DFT results

Q: What does DFT-LDA give for LaPd₅Al₂ in I4/mmm, No. 139?
A: The average DOS within approximately ±0.2 eV of the Fermi level is 0.305 states/eV per atom.

Task: estimate the HSE result for tungsten tetraboride in P6₃/mmc, No. 194.
Answer: average DOS within approximately ±0.2 eV of the Fermi level 0.086 states/eV per atom

Task: estimate the r²SCAN+rVV10 result for MnCo2Sn in Fm-3m (+1.5% uniaxial strain along [110]).
Answer: average DOS within approximately ±0.2 eV of the Fermi level 0.428 states/eV per atom, average band velocity magnitude at E_F 4.885 10⁵ m/s, DOS spin polarization near E_F 20.12 %, maximum atom-resolved spin moment 3.451 μB, E_strain 2.244 meV atom⁻¹ and uniaxial stress σ (positive in tension) 3.671 GPa
Experiment gives unstrained MnCo2Sn (L2_1, Fm-3m) an ordered moment of 4 μB (for Mn).

Task: estimate the rev-vdW-DF2 result for Ti₂Ga₃N₅ in Imm2, No. 44.
Answer: average DOS within approximately ±0.2 eV of the Fermi level 0.354 states/eV per atom

Task: estimate the r²SCAN result for WMo5 in C2/m.
Answer: average DOS within approximately ±0.2 eV of the Fermi level 0.531 states/eV per atom

Task: estimate the DFT-LDA result for dititanium nitride in R3̄m, No. 166 (at 8 GPa).
Answer: average DOS within approximately ±0.2 eV of the Fermi level 0.760 states/eV per atom and average band velocity magnitude at E_F 3.154 10⁵ m/s

Q: What does r²SCAN give for LaRh₂Zn₃ in P6/mmm, No. 191 (+1% uniaxial strain along [1-100])?
A: The average DOS within approximately ±0.2 eV of the Fermi level is 0.477 states/eV per atom, the E_strain is 0.373 meV atom⁻¹ and the uniaxial stress σ (positive in tension) is 0.747 GPa.

Task: estimate the SOGGA result for LaCuAl₃ in I4mm, No. 107.
Answer: average DOS within approximately ±0.2 eV of the Fermi level 0.275 states/eV per atom, direction-averaged Drude plasma frequency 4.269 eV, in-plane Drude plasma frequency 4.500 eV, ħω_p,c 3.764 eV, bulk resistivity × MFP, directional mean 20.02 10⁻¹⁶ Ω m² and ab-plane ρ × λ 18.57 10⁻¹⁶ Ω m²

Q: What does rVV10 give for mercuric sulfide in Fm3̄m, No. 225 (on the lattice of PbS)?
A: The average DOS within approximately ±0.2 eV of the Fermi level is 0.706 states/eV per atom and the average band velocity magnitude at E_F is 4.000 10⁵ m/s.

Q: What does TPSS give for AuSn2In in P4/mmm?
A: The average DOS within approximately ±0.2 eV of the Fermi level is 0.401 states/eV per atom.

Q: What does revTPSS give for SnGe₄ in R3m, No. 160 (+0.8% uniaxial strain along [0001])?
A: The average DOS within approximately ±0.2 eV of the Fermi level is 0.051 states/eV per atom.

Task: estimate the PBEsol+SOC result for half-Heusler CoNbSb.
Answer: average DOS within approximately ±0.2 eV of the Fermi level 1.559 states/eV per atom

Task: estimate the r²SCAN result for Sn₅Ge₄Si in Imm2, No. 44 (at 4 GPa).
Answer: average DOS within approximately ±0.2 eV of the Fermi level 0.040 states/eV per atom

Q: What does GGA-PBEsol give for iron monoaluminide in Imma, No. 74 (+3% biaxial strain in the (001) plane, other dimensions held)?
A: The average DOS within approximately ±0.2 eV of the Fermi level is 0.757 states/eV per atom, the average band velocity magnitude at E_F is 3.130 10⁵ m/s, the DOS spin polarization near E_F is -42.40 %, the maximum atom-resolved spin moment is 1.999 μB, the E_strain is 21.42 meV atom⁻¹ and the mean biaxial stress (tension positive) is 8.737 GPa.
As measured, unstrained FeAl (Pm-3m) has an ordered moment of 0 μB (for Fe).

Task: estimate the HSEsol result for Zr2TiN in P63/mmc.
Answer: average DOS within approximately ±0.2 eV of the Fermi level 0.438 states/eV per atom

Q: What does vdW-DF3-opt1 give for silver monohydride in P6₃/mmc, No. 194?
A: The average DOS within approximately ±0.2 eV of the Fermi level is 0.150 states/eV per atom and the average band velocity magnitude at E_F is 3.260 10⁵ m/s.

Task: estimate the GGA-PBEsol result for AlYGaSn in Pmmm, No. 47 (remark: doubtful).
Answer: average DOS within approximately ±0.2 eV of the Fermi level 0.315 states/eV per atom

Q: What does GGA-PBEsol give for Lu₂HfN₃ in P3̄m1, No. 164?
A: The average DOS within approximately ±0.2 eV of the Fermi level is 0.166 states/eV per atom, the Hill shear modulus is 170.7 GPa, the Young's modulus (Voigt–Reuss–Hill average) is 406.5 GPa, the C11 is 442.0 GPa, the C12 is 102.8 GPa and the C13 is 114.0 GPa.

Task: estimate the r²SCAN result for Ti₂Nb₂N₃ in I4/mmm, No. 139 (on the lattice of Ti2Mo2N3).
Answer: average DOS within approximately ±0.2 eV of the Fermi level 0.446 states/eV per atom

Q: What does optB86b-vdW give for Au₂AgAl in P4/mmm, No. 123?
A: The average DOS within approximately ±0.2 eV of the Fermi level is 0.268 states/eV per atom.

Q: What does r²SCAN+rVV10 give for Sr₂RuRhFe₂Si₄ in C222, No. 21?
A: The average DOS within approximately ±0.2 eV of the Fermi level is 0.604 states/eV per atom.

Task: estimate the AM05 result for CdCu₆Si in P6̄m2, No. 187.
Answer: average DOS within approximately ±0.2 eV of the Fermi level 0.311 states/eV per atom

Q: What does SCAN give for LaRuSi in P4/nmm, No. 129?
A: The average DOS within approximately ±0.2 eV of the Fermi level is 0.699 states/eV per atom.

Task: estimate the rVV10 result for tungsten mononitride in P6̄2m, No. 189.
Answer: average DOS within approximately ±0.2 eV of the Fermi level 0.817 states/eV per atom

Q: What does rev-vdW-DF2 give for PbO2 in C2/m (+3% uniaxial strain along [010])?
A: The average DOS within approximately ±0.2 eV of the Fermi level is 0.169 states/eV per atom.

Task: estimate the HSE result for TiSi₃Ge₄ in Pm, No. 6.
Answer: average DOS within approximately ±0.2 eV of the Fermi level 0.132 states/eV per atom

Q: What does GGA-PBEsol give for TaTiMn in Imma (remark: doubtful: it relaxed to a cell whose proportions differ from the given one's by over 8%)?
A: The average DOS within approximately ±0.2 eV of the Fermi level is 0.724 states/eV per atom, the Hill shear modulus is 82.58 GPa, the Young's modulus (Voigt–Reuss–Hill average) is 218.8 GPa, the Poisson's ratio ν_H in the Hill approximation is 0.325, the v_L (polycrystal) is 5.425 km/s and the transverse wave speed c_T in a polycrystalline solid is 2.765 km/s.

Task: estimate the r²SCAN+rVV10+SOC result for SnGe₃C₆ in I4̄m2, No. 119.
Answer: average DOS within approximately ±0.2 eV of the Fermi level 0.063 states/eV per atom

Q: What does N12-SX give for GaAlNAs in P222₁, No. 17 (-2% biaxial strain in the (010) plane) (remark: doubtful: the average over energy may be far from the value at the Fermi level itself, and can even change the other way)?
A: The average DOS within approximately ±0.2 eV of the Fermi level is 0.099 states/eV per atom.

Task: estimate the r²SCAN result for HfZr₃B₄ in Cm, No. 8.
Answer: average DOS within approximately ±0.2 eV of the Fermi level 0.629 states/eV per atom

Q: What does N12-SX give for Y₂PdAg in Fm3̄m, No. 225?
A: The average DOS within approximately ±0.2 eV of the Fermi level is 0.528 states/eV per atom and the average band velocity magnitude at E_F is 7.569 10⁵ m/s.

Q: What does AM05 give for W2Al in P63/mmc?
A: The average DOS within approximately ±0.2 eV of the Fermi level is 0.699 states/eV per atom.